[DFT-PBEsol] NbMo3 (space group P2/m): atomic volume = 15.8 A^3/atom
[DFT-PBEsol] PZT 50/50 (space group P4/mmm): atomic volume = 13.2 A^3/atom
[MACE-MPA-0 (machine-learned potential)] scandium aluminum nitride (Sc₂AlN₃) (space group P3̄m1): atomic volume = 10.5 A^3/atom
[SevenNet-0 (machine-learned potential)] strontium hafnium tin oxide (Sr₂HfSnO₆) (space group P4/m), -0.8% uniaxial strain along [100]: atomic volume = 13.8 A^3/atom
[DFT-PBEsol] PbMgSSe (space group R3m): atomic volume = 22.9 A^3/atom
[DFT-PBEsol] lead bismuth tantalum oxide (Pb₂BiTaO₆) (space group Amm2), -0.75% biaxial strain in the (001) plane: atomic volume = 16.6 A^3/atom
[DFT-PBE] PdSn₄ intermetallic (space group Ccce): atomic volume = 24.9 A^3/atom [experimental value: volume = 23.55 Å³/atom (diffraction)]
[GFN1-xTB (tight binding)] SnSiGe₂ (space group P4̄m2), -3% uniaxial strain along [100]: atomic volume = 25.0 A^3/atom
[r2SCAN+D3(BJ)] IrCu intermetallic (space group C2/m): atomic volume = 13.5 A^3/atom
[PET-OMAD-S (machine-learned potential)] SnGeSi8 (space group R3m), +1.5% biaxial strain in the (0001) plane: atomic volume = 22.0 A^3/atom
[PBE+D4] gold copper iodide (AuCu₂I₃) (space group P3m1), +2.4% uniaxial strain along [11-20]: atomic volume = 29.3 A^3/atom
[DFT-PBE] tetragonal barium titanate (space group P4mm), -2% biaxial strain in the (001) plane: atomic volume = 13.5 A^3/atom [experimental value: unstrained BaTiO3 (P4mm): volume = 12.86 Å³/atom (diffraction)]
[DFT-PBEsol] ScInSi2O7 (space group C2): atomic volume = 11.8 A^3/atom
[WC] perovskite Ti₃AlN, +0.75% biaxial strain in the (001) plane: atomic volume = 13.8 A^3/atom
[PBE+D3(BJ)] Hf₂Se₃Te (space group P3̄m1): atomic volume = 25.2 A^3/atom
[SevenNet-l3i5 (machine-learned potential)] Ca₆MgTl intermetallic (space group R3̄m), -3% biaxial strain in the (0001) plane: atomic volume = 33.5 A^3/atom
[DFT-PBE] Al4PAs3 (space group Amm2), -1.6% biaxial strain in the (001) plane: atomic volume = 22.4 A^3/atom
[DFT-PBE] scandium gallium nitride (Sc₃Ga₂N₅) (space group C2/m): atomic volume = 10.9 A^3/atom
[DFT-PBE] indium aluminum phosphide (In₂AlP₃) (space group P3m1): atomic volume = 24.5 A^3/atom
[DFT (LDA)] SiGe₅P₈ (space group Pm): atomic volume = 21.6 A^3/atom
[DFT (LDA)] magnesium mercury selenide (MgHgSe₂) (space group R3m), -2% biaxial strain in the (10-10) plane: atomic volume = 26.3 A^3/atom
[PET-OMat-S (machine-learned potential)] NbAl₁₂ intermetallic (space group Im3̄): atomic volume = 17.4 A^3/atom
[PBE+U] potassium strontium manganese oxide (KSrMnO₃) (space group Cmce): atomic volume = 16.8 A^3/atom
[DFT-PBEsol] WTaFe2 (space group Fm-3m): atomic volume = 13.5 A^3/atom